Formula  System  Functional  Electronic DOS in a window of about ±0.2 eV centered on the Fermi energy [states/eV per atom]  Spin polarisation near the Fermi level [%]  Maximum spin magnetic moment on a single atom [Bohr magnetons]  experiment
CuAl2-type FeGe₂  6 GPa  DFT-PBEsol  0.495  -30.86  1.093  FeGe2 (I4/mcm) at ambient pressure: ordered moment 1.2 μB (for Fe)